Computed values

When Y2PdAu3Ga4 (space group P-4m2, no. 115) is calculated with PET-OMat-S (machine-learned potential), the C44 is 33.71 GPa, the ν (Hill average) is 0.386, the speed of sound (longitudinal, polycrystalline) is 3.594 km/s, the transverse wave speed c_T in a polycrystalline solid is 1.550 km/s and the Debye temperature derived from elastic moduli is 193.0 K.

When MgSc2Ge2 (space group P4/mbm, no. 127) is calculated with PET-MAD-S 1.6 (machine-learned potential), the C44 is 69.93 GPa, the ν (Hill average) is 0.213, the speed of sound (longitudinal, polycrystalline) is 5.974 km/s, the transverse wave speed c_T in a polycrystalline solid is 3.609 km/s and the Debye temperature derived from elastic moduli is 443.0 K.

We ran HSE06 on Li4WO5 (space group I4, no. 79) and found that its C44 is 93.99 GPa, its ν (Hill average) is 0.179, its speed of sound (longitudinal, polycrystalline) is 4.967 km/s, its transverse wave speed c_T in a polycrystalline solid is 3.107 km/s and its Debye temperature derived from elastic moduli is 491.3 K.

We ran MACE-MPA-0 (machine-learned potential) on MnIr2Al4 (space group R-3m, no. 166) and found that its C44 is 60.13 GPa, its ν (Hill average) is 0.296, its speed of sound (longitudinal, polycrystalline) is 5.456 km/s, its transverse wave speed c_T in a polycrystalline solid is 2.937 km/s and its Debye temperature derived from elastic moduli is 395.5 K.

We ran HSE03 on L12 TiAl3 (space group Pm-3m, no. 221) and found that its C44 is 80.48 GPa, its ν (Hill average) is 0.227, its speed of sound (longitudinal, polycrystalline) is 7.896 km/s, its transverse wave speed c_T in a polycrystalline solid is 4.692 km/s and its Debye temperature derived from elastic moduli is 620.0 K. In the lab, TiAl3 (I4/mmm) shows a Poisson's ratio of 0.196 (ultrasonic pulse echo) and a Debye temperature of 681 K (single crystal, 295 K, from elastic constants, ultrasonic velocities).

We ran MACE-MPA-0 (machine-learned potential) on Ta2MoSiC4 (space group P3m1, no. 156) and found that its C44 is 41.65 GPa, its ν (Hill average) is 0.369, its speed of sound (longitudinal, polycrystalline) is 5.319 km/s, its transverse wave speed c_T in a polycrystalline solid is 2.425 km/s and its Debye temperature derived from elastic moduli is 348.0 K.

When TlRhS2 (space group R3m) is calculated with PBEsol, the C44 is 18.82 GPa, the ν (Hill average) is 0.342, the speed of sound (longitudinal, polycrystalline) is 3.635 km/s, the transverse wave speed c_T in a polycrystalline solid is 1.781 km/s and the Debye temperature derived from elastic moduli is 220.6 K.

We ran PBEsol on La3Mg4Y (space group P4/mmm) and found that its C44 is 40.96 GPa and its ν (Hill average) is 0.255.

We ran PET-OMat-S (machine-learned potential) on δ-Pd2Al3 (space group P-3m1, no. 164) and found that its C44 is 60.89 GPa, its ν (Hill average) is 0.289, its speed of sound (longitudinal, polycrystalline) is 5.886 km/s, its transverse wave speed c_T in a polycrystalline solid is 3.208 km/s and its Debye temperature derived from elastic moduli is 420.5 K.

When Ti6CoCu (space group I4/mmm, no. 139) is calculated with SevenNet-l3i5 (machine-learned potential), the C44 is 30.56 GPa, the ν (Hill average) is 0.401, the speed of sound (longitudinal, polycrystalline) is 5.234 km/s, the transverse wave speed c_T in a polycrystalline solid is 2.131 km/s and the Debye temperature derived from elastic moduli is 287.9 K.

When SrCd3Al2 (space group P6/mmm, no. 191) is calculated with SevenNet-0 (machine-learned potential), the C44 is 12.05 GPa, the ν (Hill average) is 0.376, the speed of sound (longitudinal, polycrystalline) is 3.445 km/s, the transverse wave speed c_T in a polycrystalline solid is 1.538 km/s and the Debye temperature derived from elastic moduli is 178.6 K.

We ran SevenNet-l3i5 (machine-learned potential) on Cs2YScSe4 (space group P-3m1, no. 164) (at the lattice parameters of Cs2YScS4) and found that its C44 is 32.02 GPa, its ν (Hill average) is 0.332, its speed of sound (longitudinal, polycrystalline) is 4.162 km/s, its transverse wave speed c_T in a polycrystalline solid is 2.088 km/s and its Debye temperature derived from elastic moduli is 230.2 K.

We ran PET-OMat-S (machine-learned potential) on In2B2PSb3 (space group P-4m2, no. 115) and found that its C44 is 37.16 GPa, its ν (Hill average) is 0.300, its H_V (empirical estimate) is 4.443 GPa, its speed of sound (longitudinal, polycrystalline) is 4.308 km/s, its transverse wave speed c_T in a polycrystalline solid is 2.304 km/s and its Debye temperature derived from elastic moduli is 264.7 K.

We ran CHGNet 0.3.0 (machine-learned potential) on BaHfTa2O8 (space group P-3m1, no. 164) and found that its C44 is 6.72 GPa, its ν (Hill average) is 0.410, its speed of sound (longitudinal, polycrystalline) is 3.176 km/s, its transverse wave speed c_T in a polycrystalline solid is 1.240 km/s and its Debye temperature derived from elastic moduli is 157.8 K.

When TaMo2Si2C5 (space group P3m1, no. 156) is calculated with SevenNet-l3i5 (machine-learned potential), the C44 is 16.70 GPa, the ν (Hill average) is 0.403, the speed of sound (longitudinal, polycrystalline) is 6.211 km/s, the transverse wave speed c_T in a polycrystalline solid is 2.500 km/s and the Debye temperature derived from elastic moduli is 367.5 K.

When BaHfPd2Sb2 (space group P-3m1, no. 164) is calculated with MACE-MPA-0 (machine-learned potential), the C44 is 33.37 GPa, the ν (Hill average) is 0.304, the speed of sound (longitudinal, polycrystalline) is 3.384 km/s, the transverse wave speed c_T in a polycrystalline solid is 1.795 km/s and the Debye temperature derived from elastic moduli is 204.0 K.